Computed values

cubic Cu (Fm$\bar{3}$m, cubic); PET-MAD-S 1.6 (machine-learned potential); average volume per atom: 11 Å³ per atom; vs expt.: volume = 11.58 Å³/atom (diffraction)
TiPtSiGe (Pmn21), (100) surface, 5.4 Å film; r2SCAN meta-GGA (remark: doubtful: it includes the strain energy of another functional's geometry); surface formation energy: 1.6 J/m^2
monoclinic Bi$_3$InS$_3$Se$_3$ (Cm, monoclinic), P incorporated on the Se sublattice (P$_\text{Se}$) (next to 6 Bi), 1-in-9 replacement; PBE+D3(BJ); unit cell dimension a: 6.973 Å; b-axis lattice constant: 4.031 Å; c: 18.31 Å; average of the 6 shortest interatomic distances from the doping site: 2.935 Å; per-atom volume change ΔV/V$_0$: -1.844 %
orthorhombic FeS$_2$, neutral Cu at an interstitial site (Cu$_\text{i}$), 24-site supercell, μ_Fe at the Fe-rich limit; DFT (PBEsol); defect formation energy: 3.4 eV
InAs, (110) film, about 13 Å thick; DFT (PBE); unit cell dimension a: 4.376 Å; b-axis lattice constant: 6.188 Å; mean NN distance: 2.663 Å; thickness excluding van der Waals radii: 11.47 Å
YIn$_3$, (111) slab, t ≈ 11 Å, outermost In atoms replaced with Tl; DFT (PBEsol); E$_{vac}$ − E$_F$: 3.9 eV
tetragonal MgCdSi$_2$As$_4$ (I$\bar{4}$, tetragonal); HSE06@PBE; computed band gap: 1.9 eV
rhombohedral CaCN$_2$ (R$\bar{3}$m, rhombohedral), neutral N-on-C antisite (N$_\text{C}$), 32-atom simulation cell; DFT (PBE); largest on-site spin moment: 0.305 Bohr magnetons
antifluorite Mg$_2$Sn(110) surface, 9.5 Å thin film; DFT (PBEsol); mean NN distance: 2.881 Å; film thickness measured between the outermost atomic centers: 7.379 Å; minimum interatomic distance: 2.850 Å
rhombohedral RuIr(11$\bar{2}$0) surface (R$\bar{3}$m, rhombohedral), 5.4 Å thin film; DFT (PBEsol); DOS near E$_F$ (about ±0.2 eV): 1.225 states/eV per atom
monoclinic Li$_3$FeN$_2$ (C2/c, monoclinic), Ag incorporated on the Li sublattice (Ag$_\text{Li}$) (next to 2 Fe, 4 Li and 4 N), 1-in-12 replacement; DFT (PBEsol) (remark: doubtful: it includes the strain energy of another functional's geometry); energy of substitution: 3.2 eV
wurtzite InN(10$\bar{1}$0) surface, 12.4 Å thin film; r2SCAN meta-GGA; electron affinity: 4.9 eV; vs expt.: InN (P63mc): electron affinity = 5.8 eV (approximate value)